DFT results

orthorhombic MnIr₂ (Cmmm), ε = +3.6% along [010], all other strain components zero
functional: DFT-r2SCAN
density of states within about 0.2 eV of the Fermi level: 0.976 states/eV per atom
spin polarisation near the Fermi level: 52.24 %
largest spin moment on one atom: 3.600 μB

trigonal TiV₂CN₂ (P3̄m1)
functional: DFT-PBEsol
resistivity times mean free path, ρλ (in the basal plane): 6.440 10⁻¹⁶ Ω m²
resistivity times mean free path, ρλ (along c): 6.389 10⁻¹⁶ Ω m²
Poisson's ratio (Hill average): 0.235
longitudinal speed of sound in a polycrystal: 9.996 km/s
transverse speed of sound in a polycrystal: 5.883 km/s
elastic Debye temperature: 939.5 K

rhombohedral ordered Mg₀.₆Zn₀.₄O (R3̄m), at 4 GPa
functional: DFT-r2SCAN
volume: 9.3 Å³/atom

monoclinic BaSr₅SO₃Te₂ (Cm)
functional: WC
remark: doubtful: it includes the strain energy of another functional's geometry
formation energy: -2.18 eV/atom

Ba4Mg2AgAuSn4 (Imm2)
functional: DFT-PBEsol
remark: doubtful: it relaxed to a cell whose proportions differ from the given one's by over 8%; without LO-TO splitting
highest zone-center phonon: 255 cm-1

Zn3Se2Te (Imm2), +1.5% biaxial strain in the (001) plane
functional: DFT-r2SCAN
lattice constant a: 4.181 Å
lattice constant b: 12.53 Å
lattice constant c: 5.700 Å
density: 5.357 g/cm³
mean distance to the nearest neighbour: 2.492 Å
shortest distance from Zn to its first shell of neighbours: 2.464 Å

rhombohedral ordered Cs₀.₅K₀.₅F (R3̄m)
functional: DFT-HSE06
density: 3.725 g/cm³
mean distance to the nearest neighbour: 2.811 Å
lattice constant a: 4.030 Å
lattice constant c: 19.97 Å
mean distance from the Cs site to its 6 nearest neighbours: 2.973 Å

orthorhombic FeB (Cmcm), (001) biaxial strain, ε = +1.2%
functional: mBEEF
volume: 8.1 Å³/atom
measured: unstrained FeB (Pnma): volume 8.23 Å³/atom (300 K, diffraction)

rhombohedral HgGeF₆ (R3̄)
functional: r²SCANh+SOC
calculated band gap: 4.37 eV

tetragonal Rb₅AuI₄ (I4/mmm), (001) biaxial strain, ε = +1.5%
functional: DFT-r2SCAN
strain normal to the (001) plane: -0.285 %

orthorhombic TaNb₂Mn (Immm)
functional: DFT (LDA)
formation energy: -0.03 eV/atom

rhombohedral GeSb₂Se₂Te₂ (R3̄m), (101̄0) biaxial strain, ε = -1%
functional: DFT-r2SCAN
remark: without LO-TO splitting
highest zone-center phonon: 177 cm-1

monoclinic CsNaCdO₂ (C2/m)
functional: mBJ
calculated smallest direct gap: 2.995 eV

YLiSTe (R-3m)
functional: DFT-HSE06
calculated smallest direct gap: 3.204 eV

trigonal AcHgO₆I (P312)
functional: SCAN+rVV10
electron effective mass: 0.42 m_e

tetragonal NbMoN (P4/nmm), (001) biaxial strain, ε = -1%
functional: r²SCAN+rVV10
volume: 12.2 Å³/atom